With PET-OMat-S (machine-learned potential), we obtain for Fe$_3$NiO$_4$ (space group Pmmm) an average volume per atom of 10.4 Å³/atom.

With r2SCAN meta-GGA, we obtain for titanium (space group Im$\bar{3}$m) an average volume per atom of 17.2 Å³/atom. In the lab, it shows a volume of 17.68 Å³/atom (298 K, diffraction).

Calculations on Ruddlesden-Popper Sr$_2$MoO$_4$ (at 2 GPa) with DFT (PBEsol) yield an average volume per atom of 13.6 Å³/atom.

With DFT-LDA, we obtain for a sheet of ordered Sn$_{0.5}$Ge$_{0.5}$Se$_{1.25}$S$_{0.75}$ (+1.2% biaxial strain in its plane) a CBM effective mass of 0.37 mₑ.

With DFT (PBEsol), we obtain for strontium magnesium fluoride (space group P4/mmm) a harmonic mean of the directional hole effective masses of 2.071 mₑ.

With rSCAN, we obtain for ordered Cd$_{0.25}$Zn$_{0.75}$S$_{0.5}$Te$_{0.5}$ (space group Cmm2) a theoretical minimum direct energy gap of 1.136 eV.

With PET-MAD-S 1.6+D3(BJ) (machine-learned potential), we obtain for ordered InTe$_{0.375}$Se$_{0.375}$S$_{0.25}$ (space group P3m1) an average volume per atom of 30.8 Å³/atom.

Calculations on ordered InP$_{0.5}$As$_{0.5}$ (space group P$\bar{4}$m2) with PBE+D3 yield an average volume per atom of 27.8 Å³/atom.

With r2SCAN meta-GGA, we obtain for monoclinic tungsten(VI) oxide (space group P2$_1$/c) (+2% biaxial strain in the (001) plane) a theoretical minimum direct energy gap of 1.299 eV. In the lab, unstrained WO3 (P21/c) shows a smallest direct gap of 3.5 eV (direct optical gap, photoelectrochemical).

With DFT (PBEsol), we obtain for ordered Hf$_{0.25}$Zr$_{0.75}$O$_2$ (space group P$\bar{4}$m2) (-2.4% biaxial strain in the (001) plane, other dimensions held) a harmonic mean of the directional hole effective masses of 1.074 mₑ, an energy relative to the unstrained structure of 26.02 meV atom⁻¹ and a mean in-plane normal stress in the tension-positive convention of -16.23 GPa.

Calculations on Ba$_4$HfSnZr$_2$O$_{12}$ (space group P4/mmm) with DFT-LDA (remark: doubtful) yield a CBM effective mass of 0.51 mₑ.

Calculations on ordered Hf$_{0.25}$Zr$_{0.5}$Ti$_{0.25}$O$_2$ (space group I$\bar{4}$) (+2% biaxial strain in the (001) plane) with r2SCAN meta-GGA yield a unit cell dimension a of 5.125 angstrom, a c of 10.32 angstrom, a crystallographic density D$_x$ of 6.574 g/cm³, a mean distance to the closest neighbouring atom of 1.991 angstrom, a shortest O–neighbor distance in the first coordination shell of 1.867 angstrom and a longest O bond length in the first coordination shell of 2.214 angstrom.

Calculations on ordered Sb$_2$Se$_{1.5}$Te$_{1.5}$ (space group P$\bar{1}$) with PBE+D3(BJ) (remark: doubtful: it relaxed to a cell whose proportions differ from the given one's by over 8%) yield a formation enthalpy of -0.18 eV per atom.

With DFT (PBE), we obtain for ZrVC$_2$ (space group P4/mmm) (-1.5% biaxial strain in the (001) plane) an average volume per atom of 10.9 Å³/atom.

With PET-MAD-S 1.6 (machine-learned potential), we obtain for sodium bismuth sulfide (space group I4$_1$/amd) (+2% biaxial strain in the (001) plane) an energy relative to the unstrained structure of 8.415 meV atom⁻¹ and a mean in-plane normal stress in the tension-positive convention of 2.739 GPa.

With DFT (PBEsol), we obtain for magnesium germanium nitride (space group R3m) (remark: without LO-TO splitting) a highest-frequency Γ mode without LO–TO splitting of 820 1/cm.